Calculated properties

We ran DFT (r2SCAN) on alpha-nickel monosulfide [No. 194] and found that its density of states within about 0.2 eV of the Fermi energy is 0.640 states/eV per atom and its average Fermi velocity is 3.401 10⁵ m/s.
We ran DFT-PBE on orthorhombic NbTaLi2O6 [No. 25] and found that its V/N is 13 Å^3/atom.
We ran PET-OMat-S (machine-learned potential) on tetragonal MnCoFe2 [No. 123] and found that its V/N is 11 Å^3/atom.
We ran DFT-PBE on tetragonal TiZr2HfO8 [No. 111] (biaxially strained by +1.5% in the (001) plane) and found that its CBM effective mass is 2.15 m_0.
We ran DFT-PBE on trigonal ordered AlP0.5As0.5 [No. 156] (lattice parameters set to Ga2PAs values) and found that its hole eff. mass (directional harmonic avg.) is 0.334 m_0.
When monoclinic NbTaO5 [No. 11] (biaxially strained by -1.5% in the (001) plane) is calculated with DFT-PBEsol (remark: doubtful), the hole eff. mass (directional harmonic avg.) is 2.065 m_0.
When tetragonal Al2PtRh [No. 123] is calculated with PET-OMat-S (machine-learned potential), the minimum optical phonon frequency ω_min at the Γ point (imaginary modes negative) is 96.66 1/cm.
We ran DFT-PBE on cubic TiHfBaEuO6 [No. 216] and found that its lattice parameter a is 8.135 Å, its density ρ is 7.546 g/cm^3, its mean nearest-neighbour (NN) spacing is 2.175 Å, its shortest O nearest-neighbour distance is 1.989 Å and its maximum first-shell O–neighbour separation r_max is 2.079 Å.
When tetragonal ordered In0.5Al0.5Sb [No. 115] (+0.5% [100] uniaxial strain) is calculated with PBE+D3(BJ) (remark: without LO-TO splitting), the ω_max(Γ) is 312 1/cm.
We ran DFT (r2SCAN) on tetragonal Ta2NaKO6 [No. 123] (remark: doubtful) and found that its CBM effective mass is 0.42 m_0.
When monoclinic ordered Al1.5Ga0.5O3 [No. 8] ((010) biaxial strain, ε_∥ = -4.5%, ε_⊥ = 0) is calculated with DFT-PBEsol, the minimum optical phonon frequency ω_min at the Γ point (imaginary modes negative) is 158.8 1/cm.
When hexagonal NbSiC2 [No. 186] is calculated with PET-OMat-S (machine-learned potential), the C44 is 50.93 GPa.
When Zn2ZrTiO6 [R3] is calculated with DFT-PBEsol, the hole eff. mass (directional harmonic avg.) is 1.550 m_0.
When CsBa2PI2 [P-6m2] (on the lattice of CsBa2PBr2) is calculated with PBE0, the theoretical smallest direct gap is 2.855 eV.
As measured, unstrained Al2O3 (phase not stated) has a band gap of 8.8 eV (approximate). We ran PBE0@PBE on rhombohedral aluminium oxide [No. 148] (biaxially strained by +0.8% in the (0001) plane) and found that its theoretical energy band gap is 8.1 eV.
When SrTiGeO5 [P21/c] (+2.4% biaxial strain in the (001) plane, other dimensions held) is calculated with DFT-PBEsol, the E(ε) − E(0) is 12.54 meV atom⁻¹ and the mean in-plane normal stress in the tension-positive convention is 6.261 GPa.
In experiments on unstrained Si (Fd-3m), the volume is 20.02 Å³/atom (diffraction). When hexagonal diamond Si [P63/mmc] (+2.4% uniaxial strain along [0001]) is calculated with GFN1-xTB (tight binding), the V/N is 22 Å^3/atom.
When triclinic SnHfGeSiO8 [No. 2] is calculated with DFT (LDA), the V/N is 10 Å^3/atom.
When B2 MgLi is calculated with DFT-PBEsol, the C44 is 29.55 GPa, the Poisson's ratio (Hill) is 0.235, the polycrystalline longitudinal sound velocity is 6.159 km s⁻¹, the transverse wave speed c_T in a polycrystalline solid is 3.626 km s⁻¹ and the Debye temperature from elastic wave velocities is 442.1 K.
We ran AM05 on trigonal VNb3Ta2N6 [No. 156] (remark: doubtful: it includes the strain energy of another functional's geometry) and found that its ΔE_f is -1.5 eV/atom.
When trigonal LuAlO3 [No. 164] is calculated with mBJ, the CBM effective mass is 0.46 m_0.
We ran DFT-PBEsol on a sheet of GeSb2S4 (-0.5% biaxial strain in its plane) and found that its E(ε) − E(0) is 0.439 meV atom⁻¹.
We ran revPBE on hexagonal AlZr6SiC4 [No. 187] and found that its density of states within about 0.4 eV of the Fermi energy is 0.297 states/eV per atom.
We ran DFT-PBE on orthorhombic Ti3GeO8 [No. 65] (lattice parameters set to Sn3GeO8 values) and found that its mean nearest-neighbour (NN) spacing is 2.024 Å and its average distance from the Ti site to its 6 nearest neighbors is 2.056 Å.
We ran DFT-PBE on orthorhombic Ni3PtSi8 [No. 65] and found that its theoretical energy band gap is 0.0 eV.
When orthorhombic AlNiAuPt [No. 47] (under an applied pressure of 9 GPa) is calculated with DFT (LDA), the V/N is 13 Å^3/atom.
We ran DFT (r2SCAN) on Al3B5As8 [Pm] (at 6 GPa) and found that its density of states within about 0.4 eV of the Fermi energy is 0.200 states/eV per atom.
We ran DFT-PBEsol on trigonal ordered Mg0.5Cd0.5S [No. 156] and found that its V/N is 24 Å^3/atom.
We ran rev-vdW-DF2 on hexagonal TiBNP [No. 187] and found that its V/N is 12 Å^3/atom.
Experiment gives Ag (Fm-3m) a Poisson's ratio of 0.37 (fcc), a longitudinal speed of sound of 3.65 km/s (isotropic), a transverse speed of sound of 1600 m/s and a Debye temperature of 210 K (fcc, at T near the Debye temperature, x-ray diffraction). We ran DFT-PBE on cubic elemental silver [No. 225] and found that its Poisson's ratio (Hill) is 0.364, its polycrystalline longitudinal sound velocity is 3.593 km s⁻¹, its transverse wave speed c_T in a polycrystalline solid is 1.661 km s⁻¹ and its Debye temperature from elastic wave velocities is 213.1 K.
When orthorhombic MoW2O9 [No. 65] is calculated with DFT-PBE, the theoretical smallest direct gap is 1.069 eV.
We ran PBEsol+D3(BJ) on trigonal GaIn3Se2S2 [No. 156] (biaxially strained by -2% in the (0001) plane) and found that its hole eff. mass (directional harmonic avg.) is 0.242 m_0.